First-principles data

- monoclinic MnCoGe2O6 in C2/c, #15: r2SCAN maximum site-projected spin moment 4.560 Bohr magnetons
- Co3Ni2 in C2/m: LDA (VWN) N(E) within ~0.2 eV of EF 1.008 states/eV per atom, spin polarization ratio near the Fermi energy -67.32 %, maximum site-projected spin moment 1.640 Bohr magnetons
- ordered Ge0.25Sn0.75O, two-dimensional crystal: PBEsol electron affinity (EA) 2.90 eV
- rhombohedral aluminum selenide in R3, #146: PET-OMAD-S (machine-learned potential) V/N 24.3 A^3/atom [measured: Al2Se3 (Cc): volume = 24.63 Å³/atom (diffraction)]
- hexagonal Co4GeTi in P-6m2, #187, under 20 GPa: PBE V/N 10.8 A^3/atom
- tetragonal Mn6AuGaC2 in P4/mmm, #123, biaxially strained by +1% in the (100) plane, cell otherwise fixed: PBE mean nearest-neighbour (NN) spacing 2.116 Å, shortest C–neighbor distance in the first coordination shell 1.952 Å, longest C–X distance (X = first-shell neighbor) 1.983 Å
- trigonal NbWS3Se in P3m1, #156: r2SCAN N(E) within ~0.2 eV of EF 0.448 states/eV per atom
- orthorhombic Sn2PbSi5 in Cmm2, #35: GFN1-xTB (tight binding) wavenumber of the lowest-lying optical phonon at the Brillouin zone centre (negative if imaginary) 36.88 cm-1
- H4NF in P63mc, +1% biaxial strain in the (0001) plane, other dimensions held: r2SCAN effective mass of electrons 0.64 m_e
- tetragonal Cs2RbTaSe8 in I-42m, #121: r2SCAN bulk elastic modulus 15 GPa
- TiSiN2O in P21: HSE06 calculated energy band gap 3.76 eV
- niobium diselenide, two-dimensional crystal, uniaxial Δa/a0 = +3% at fixed transverse dimensions, with a the shortest lattice vector: rev-vdW-DF2 N(E) within ~0.2 eV of EF 0.701 states/eV per atom
- orthorhombic BaPbHf2O6 in Pmm2, #25: PBE0@PBE calculated energy band gap 5.56 eV
- trigonal CdZnSSe in P3m1, #156, -1% biaxial strain parallel to (0001): PET-OMAD-S (machine-learned potential) V/N 23.2 A^3/atom
- orthorhombic Ta2Nb3C2N3 in Amm2, #38, +1.2% biaxial strain parallel to (001): MACE-MPA-0 (machine-learned potential) V/N 11.4 A^3/atom
- B11 TiAg in P4/nmm: r2SCAN density 7.659 g cm⁻³, mean nearest-neighbour (NN) spacing 2.780 Å, a-axis lattice constant 3.240 Å, cell parameter along the c axis 6.434 Å, mean Ti-site bond distance (CN = 14) 2.983 Å [measured: a = 4.11 Å (tP4)]